1. In₆TeS₅, 2D form, -1.5% uniaxial strain along the shortest lattice vector: DFT-PBEsol mean nearest-neighbour distance 2.535 Å, thickness between the outermost atoms 5.528 Å, shortest S–X distance (X in the first shell) 2.502 Å, maximum first-shell bond length around sulfur 2.528 Å, in-plane transverse strain 0.459 %
2. tetragonal chromium oxide (CrO) (P4₂/mmc): DFT-PBEsol (remark: doubtful) hole effective mass m_h* harmonically averaged over directions 6.073 m0
3. tetragonal LaTiO₂S (P4/mmm): PET-OMat-S (machine-learned potential) stiffness matrix element C44 14.31 GPa, Poisson's ratio ν_H in the Hill approximation 0.348
4. orthorhombic chromium carbide (Cr₃C₂) (Pnma): DFT-r2SCAN (remark: doubtful: it includes the strain energy of another functional's geometry) ΔH_f -0.02 eV atom⁻¹; vs experiment: formation enthalpy -0.1681 eV/atom (298 K, adiabatic oxygen combustion calorimetry)
5. hexagonal cadmium sulfide (CdS) (P6₃mc): DFT-HSE06 calculated E_g 2.26 eV; vs experiment: CdS (phase not stated): band gap 2.42 eV (direct, bulk)
6. wurtzite AlSb, (11-20) biaxial strain, ε = -0.5%: DFT-PBEsol (remark: doubtful) total (electronic + ionic) dielectric constant 12.9; vs experiment: unstrained AlSb (zincblende, F-43m): static permittivity 11
7. trigonal InAl₂P₂Sb (P3m1): PET-MAD-S 1.6 (machine-learned potential) B_0 64 GPa
8. tetragonal barium zirconium tantalum oxide (Ba₂ZrTaO₆) (P4/mmm): DFT-PBEsol stiffness matrix element C33 351.0 GPa, stiffness matrix element C44 81.59 GPa, Poisson's ratio ν_H in the Hill approximation 0.263, longitudinal acoustic velocity (polycrystalline average) 6.407 km/s, shear sound speed (polycrystalline) 3.635 km/s, Debye temperature from elastic constants 498.1 K